Calculated properties

[DFT-HSE06] Ni2SiO4 [Fd-3m], H substituting for O, 3.12% H: calculated maximum gap around the Fermi energy = 2.654 eV, calculated HOMO-LUMO gap = 2.654 eV, net magnetic moment of the simulation cell (spin only) = 31 Bohr magnetons, highest spin magnetic moment among all atomic sites = 1.745 Bohr magnetons
[RS-DDH] InNbO₄ [P2/c]: calculated maximum gap around the Fermi energy = 5.276 eV, calculated HOMO-LUMO gap = 5.276 eV
[DFT-HSE06] In₂MnO₈Te [Cmmm], Cd(In) defect, 1 in every 4 substituted: calculated maximum gap around the Fermi energy = 1.297 eV, calculated HOMO-LUMO gap = 0.000 eV, net magnetic moment of the simulation cell (spin only) = 5 Bohr magnetons, highest spin magnetic moment among all atomic sites = 3.022 Bohr magnetons
[WC] Al3B2N5 [R3m], neutral N vacancy (site 2 of 5), 40-atom cell: calculated maximum gap around the Fermi energy = 1.168 eV, calculated HOMO-LUMO gap = 0.000 eV
[DFT-r2SCAN] ordered GaTe₀.₂₅Se₀.₂₅S₀.₅, sheet: calculated maximum gap around the Fermi energy = 1.922 eV, calculated HOMO-LUMO gap = 1.922 eV
[DFT-HSE06] delafossite AgAlO2 [R-3m]: calculated maximum gap around the Fermi energy = 2.832 eV, calculated HOMO-LUMO gap = 2.832 eV [measured: band gap 3.2 eV (3-layer polytype, powder, diffuse reflectance)]
[DD-r2SCANH] RbPS3 [Immm], neutral P vacancy, 40-atom cell (remark: doubtful): calculated maximum gap around the Fermi energy = 2.469 eV
[DFT-HSE06] ordered Hf₀.₄Zr₀.₂Ti₀.₄S₂ [P3m1], Bi(Ti) defect (site 1 of 2), 1 in every 6 substituted: calculated maximum gap around the Fermi energy = 0.209 eV, calculated HOMO-LUMO gap = 0.000 eV